Computed values

| crystal | symmetry | method | heat of formation [eV atom⁻¹] | observed |
|---|---|---|---|---|
| scandium oxide Sc8O11 | P-1 | r2SCAN | -3.69 | - |
| intermetallic Lu2Pd2Pb | P4/mbm | r2SCAN+rVV10 | -0.87 | - |
| Li2Zr(CN2)3 | R-3c | r2SCAN+rVV10 | -0.72 | - |
| SnBrF | Pnma | r2SCAN+rVV10 | -1.62 | - |
| K2Au3Pb | Pmma | LDA | -0.26 | - |
| As4Se5I2 | R-3m | r2SCAN+rVV10 | -0.12 | - |
| Mg3Ti5C2O4 | R-3m | r2SCAN | -1.96 | - |
| K2TiAs2O6 | R-3m | r2SCAN | -2.08 | - |
| lanthanum magnesium tin hydride LaMgSnH | P-6m2 | r2SCAN | -0.68 | - |
| Mg2Pd5Zn3 | Pmmm | PBEsol | -0.63 | - |
| orthorhombic SiP2 | Pnma | r2SCAN | -0.16 | - |
| lead(IV) sulfide (PbS2) | I4/mcm | r2SCAN | -0.40 | - |
| francium hydride (FrH) | Pm-3m | r2SCAN+rVV10 | -0.22 | - |
| Ir4Te7Se | P3m1 | r2SCAN+rVV10 | -0.30 | - |
| TaNbN2Cl2 | P2_1/m | r2SCAN+rVV10 | -1.46 | - |
| lithium cobalt nitride Li3CoN2 | P-4m2 | r2SCAN | -0.36 | - |
| Ni2Po2Cl | P3m1 | r2SCAN | -0.28 | - |
| intermetallic Ti2Cu | I4/mcm | r2SCAN | -0.01 | Ti2Cu (I4/mmm): formation enthalpy = -24.6 kJ/mol (calorimetry) |
| FrLi(N3)2 | I-42d | r2SCAN+rVV10 | -0.20 | - |
| SnI2Cl6 | P-1 | r2SCAN+rVV10 | -0.72 | - |
| barium palladium arsenide BaPd2As2 | P4/mmm | r2SCAN+rVV10 | -0.85 | - |
| CoSCl | Pmmn | r2SCAN+rVV10 | -0.71 | - |
| lithium platinum hydride Li2Pt2H3 | Cmmm | r2SCAN | -0.47 | - |
| SrSbS2Cl | Pnma | r2SCAN+rVV10 | -1.52 | - |